PBE0@PBE gives a Mg$_6$SeTe$_5$(10$\bar{1}$0) slab (P$\bar{3}$m1) (7.1 Å film) an electron affinity (EA) of 2.7 eV. PBEsol gives Li$_2$Sn$_5$ (P4/mbm) a mean density of states in a window of roughly ±0.4 eV centred on E$_F$ of 0.334 states/eV per atom. revPBE predicts that the Ga$_{\mathrm{P}}^{0}$ defect (site 2 of 3) in Ga$_2$AsP (P3m1) (36-atom cell) (remark: doubtful) has a M$_{tot}$ per cell of 0.266 Bohr magnetons and a largest on-site spin moment of 0.031 Bohr magnetons. revPBE gives the Sn$_{\mathrm{As}}$ defect in LiMnAs (P4/nmm) (25% Sn) (remark: not the ground state) a mean density of states in a window of roughly ±0.4 eV centred on E$_F$ of 0.509 states/eV per atom, an electron spin polarization in an energy window around E$_F$ of -16.06 %, a M$_{tot}$ per cell of 8.83 Bohr magnetons and a largest on-site spin moment of 2.195 Bohr magnetons. PBE predicts that a TaNbC$_2$(11$\bar{2}$0) slab (P$\bar{6}$m2) (9.2 Å film) has a mean density of states in a window of roughly ±0.2 eV centred on E$_F$ of 0.345 states/eV per atom. r2SCAN gives the Nb$_{\mathrm{W}}$ defect in WReO$_6$ (Fm$\bar{3}$m) (1 in 4) (remark: doubtful) a mean density of states in a window of roughly ±0.4 eV centred on E$_F$ of 0.137 states/eV per atom. PET-MAD-S 1.6+D3(BJ) (machine-learned potential) gives InGa2Al2As5 (Cm) a formation energy per atom of -0.5 eV atom⁻¹. PBEsol predicts that Ga$_2$AlBN$_2$P$_2$ (Pm) has a polycrystalline longitudinal sound velocity of 7.618 km/s, a transverse wave speed c$_T$ in a polycrystalline solid of 4.362 km/s and a Debye temperature derived from elastic moduli of 607.3 K. PBE gives a copper(1 1 1) slab (Fm$\bar{3}$m) (12.6 Å film) a specific surface energy of 1.3 J/m². Measurements on Cu (Fm-3m) find a mean surface energy of 1.67 J/m². HSE06@PBE predicts that a Hf$_2$N$_2$O(1 0 1) slab (I4/mmm) (11.2 Å film) has an ionization potential (IP) of 5.7 eV. r2SCAN gives a CsSeO$_4$(0 0 1) slab (I4$_1$/amd) (10.9 Å film) a specific surface energy of 0.1 J/m². PET-MAD-S 1.6+D3(BJ) (machine-learned potential) predicts that MgSbSe$_3$ (R$\bar{3}$) (remark: without LO-TO splitting) has a highest optical phonon frequency at Γ of 264 cm^-1. PBEsol gives SrCaTiSnO$_6$ (Pmmm) (remark: doubtful: it includes the strain energy of another functional's geometry) a formation energy per atom of -2.7 eV atom⁻¹. LDA predicts that the (001) surface of Ta3Ge4Si2 (C2) (20.0 Å film) has a work function Φ of 4.6 eV. PBE predicts that the Au$_{\mathrm{i}}^{0}$ defect in potassium tetrachloroaurate (P2$_1$/c) (24-atom cell) (remark: doubtful) has a M$_{tot}$ per cell of 0.998 Bohr magnetons and a largest on-site spin moment of 0.391 Bohr magnetons. LDA gives Mg$_2$ZnCl$_6$ (C2/m) a volume per atom of 21 Å³ per atom. PBE gives In$_3$Ga$_5$Al$_2$As$_{10}$ (Pm) an average distance from In to its 4 nearest neighbors of 2.639 Å and an average distance from Ga to its 4 nearest neighbors of 2.508 Å. PBE gives the Bi$_{\mathrm{Te}}$ defect (site 2 of 2) in IrSeTe (R3) (1 in 8) (remark: doubtful) a mean density of states in a window of roughly ±0.4 eV centred on E$_F$ of 0.632 states/eV per atom. PBE predicts that the Li$_{\mathrm{Ni}}$ defect (site 1 of 6) in MnFe$_2$Pt$_3$Ni$_6$ (Pmm2) (16.7% Li) has a mean density of states in a window of roughly ±0.4 eV centred on E$_F$ of 0.778 states/eV per atom, an electron spin polarization in an energy window around E$_F$ of -27.10 %, a M$_{tot}$ per cell of 13.4 Bohr magnetons and a largest on-site spin moment of 3.431 Bohr magnetons. PBE predicts that germanium dioxide (P6$_4$22) has a volume per atom of 17 Å³ per atom. Experimentally, GeO2 (P42/mnm) has a volume of 9.26 Å³/atom (diffraction). PET-OMAD-S (machine-learned potential) gives Sc$_4$MgZnS$_8$ (F$\bar{4}$3m) a volume per atom of 21 Å³ per atom. PBEsol predicts that Ga$_2$Al$_2$Se$_3$S$_3$ (Cm) has an electron effective mass of 0.18 m0. r2SCAN predicts that a MoSiC$_2$(11$\bar{2}$0) slab (P6$_3$mc) (6.1 Å film) has a work function Φ of 4.8 eV. PBEsol predicts that the Te$_{\mathrm{P}}^{0}$ defect in a sheet of TiZrPTe$_2$ (35-atom cell) has a mean density of states in a window of roughly ±0.4 eV centred on E$_F$ of 0.393 states/eV per atom. PBEsol predicts that cubic Sc$_3$In has a volume per atom of 22 Å³ per atom. When Sc3In (P63/mmc) is measured, the volume is 23.13 Å³/atom (diffraction). PBEsol gives mercury telluride (F$\bar{4}$3m) (remark: doubtful) a Voigt–Reuss–Hill shear modulus of 11.51 GPa, an E$_{Hill}$ of 31.66 GPa, an elastic constant C$_{11}$ of 50.44 GPa, an elastic constant C$_{12}$ of 38.05 GPa, an elastic constant C$_{44}$ of 17.42 GPa and a Poisson's ratio (Voigt–Reuss–Hill average) of 0.375. As measured, it has a shear modulus of 14.7 GPa, a Young's modulus of 39.4 GPa (290 K, Hill average from single-crystal stiffnesses), a C11 of 54.8 GPa (zincblende, 290 K), a C12 of 38.1 GPa (zincblende, 290 K), a C44 of 20.4 GPa (single crystal, 290 K) and a Poisson's ratio of 0.344 (isotropic average of measured elastic constants). LDA predicts that the Si$_{\mathrm{Co}}^{0}$ defect in CoNiSi$_4$ (R$\bar{3}$m) (24-atom cell) has a mean density of states in a window of roughly ±0.4 eV centred on E$_F$ of 0.263 states/eV per atom. LDA predicts that a NaSbTe$_2$(11$\bar{2}$0) slab (R$\bar{3}$m) (4.4 Å film) (remark: doubtful: it includes the strain energy of another functional's geometry) has a specific surface energy of 0.3 J/m². SevenNet-l3i5 (machine-learned potential) gives the Sb$_{\mathrm{Ga}}^{0}$ defect (site 2 of 3) in GaAlSb$_2$ (P3m1) (36-atom cell, from the pure elements) a ΔE$_f$ of 1.1 eV. PBEsol gives the (110) surface of zinc-blende GaP (F-43m) (9.6 Å film) a calculated bandgap of 0.9 eV. Measurements on GaP (F-43m) find a band gap of 2.3 eV (p-type). HSE06@PBE predicts that carbon (Fd$\bar{3}$m) has a calculated bandgap of 5.3 eV. Experimentally, it has a band gap of 5.5 eV (diamond, 298 K). r2SCAN gives TiSnSe4 (P2/m) (remark: doubtful: it includes the strain energy of another functional's geometry) a formation energy per atom of -0.8 eV atom⁻¹.